First-principles data

When unstrained C16H11ClO (P1) is measured, the volume is 10.22 Å³/atom (100 K, diffraction).
Q: What does rVV10 give for triclinic C₁₆H₁₁ClO in P1 (-1% biaxial strain in the (001) plane)?
A: The cell volume per atom is 10 Å^3/atom.

Q: What does r²SCAN give for orthorhombic MnGa₆ in Cmcm (remark: doubtful: it includes the strain energy of another functional's geometry)?
A: The formation energy is 0.0 eV/atom.

Task: estimate the HSE result for hexagonal W₃Se₄ in P6₃/m (on the lattice of Nb3Se4).
Answer: calculated band gap E_g 0.0 eV

Q: What does r²SCAN give for orthorhombic Si₂GeSn in Pmm2 (+1.5% biaxial strain in the (001) plane)?
A: The strain energy is 4.248 meV atom⁻¹ and the average in-plane stress (σ_xx + σ_yy)/2 (tensile > 0) is 1.903 GPa.

When Cu2ZnSnSe4 (kesterite, I-4) is measured, the band gap is 1.0 eV (approximate value).
Task: estimate the HSE result for Cu2ZnSnSe4 in I-42m.
Answer: calculated E_g (direct) 0.622 eV

Task: estimate the HSE result for rhombohedral Al₅PAs₄ in R3̄m (+1.2% uniaxial strain along [0001]).
Answer: electronic density of states near the Fermi level (within about 0.2 eV) 0.267 states/eV per atom

In the lab, unstrained InBi (P4/nmm) shows a volume of 29.88 Å³/atom (diffraction).
Task: estimate the r2SCAN+D3(BJ) result for hexagonal InBi in P6̄m2 (+1% uniaxial strain along [0001]).
Answer: cell volume per atom 29 Å^3/atom

Task: estimate the HSE result for triclinic Ag₄SiGeS₆ in P1 (-1% uniaxial strain along [100]).
Answer: calculated E_g (direct) 2.074 eV